Computed values

Task: estimate the DFT (PBEsol) result for P substituting for S (next to 1 Hf) in Ba2HfOS3 (Immm) (1 in 15) (remark: doubtful).
Answer: theoretical max. energy gap near E_F 0.650 eV

Task: estimate the HSE06 hybrid DFT result for scheelite-type zirconium orthosilicate.
Answer: theoretical max. energy gap near E_F 6.036 eV and theoretical gap between the highest occupied and lowest unoccupied levels 6.036 eV
As measured, ZrSiO4 (I41/amd) has a band gap of 7.1 eV (estimate from synchrotron-excited luminescence spectra).

Task: estimate the HSE06 hybrid DFT result for Mg3MoO6 (R-3).
Answer: theoretical max. energy gap near E_F 3.823 eV and theoretical gap between the highest occupied and lowest unoccupied levels 3.823 eV

Q: What does DFT (PBEsol) give for zinc incorporated on the aluminum sublattice (site 2 of 4) in kyanite (Al2SiO5) (1/8 substitution)?
A: The theoretical max. energy gap near E_F is 5.058 eV and the theoretical gap between the highest occupied and lowest unoccupied levels is 0.000 eV.
Measurements on undoped Al2SiO5 (kyanite, P-1) find a band gap of 9.4 eV (300 K, normal-incidence specular reflectance).

Q: What does HSE06 hybrid DFT give for a neutral oxygen monovacancy (site 5 of 8) in ordered Hf0.25Ti0.75O2 (Cm) (36 atoms/cell)?
A: The theoretical max. energy gap near E_F is 2.822 eV and the theoretical gap between the highest occupied and lowest unoccupied levels is 0.900 eV.

Q: What does HISS give for manganese incorporated on the copper sublattice in BeCu2SiTe4 (I-42m) (1/8 substitution) (remark: doubtful: the moment doesn't fit the electron count, so bands are partly filled on this k-mesh)?
A: The theoretical max. energy gap near E_F is 0.928 eV, the theoretical gap between the highest occupied and lowest unoccupied levels is 0.000 eV, the total spin moment per cell is 4.5 Bohr magnetons and the largest local spin magnetic moment μ_spin is 4.600 Bohr magnetons.

Task: estimate the HSE06 hybrid DFT result for a neutral tellurium monovacancy (site 5 of 6) in ordered Cd0.375Zn0.625Te (Pmm2) (32 atoms/cell).
Answer: theoretical max. energy gap near E_F 1.812 eV and theoretical gap between the highest occupied and lowest unoccupied levels 1.812 eV

Task: estimate the GFN1-xTB (tight binding) result for hexagonal boron nitride.
Answer: theoretical max. energy gap near E_F 4.030 eV and theoretical gap between the highest occupied and lowest unoccupied levels 4.030 eV
In experiments on it, the band gap is 5.8 eV (hexagonal, 298 K).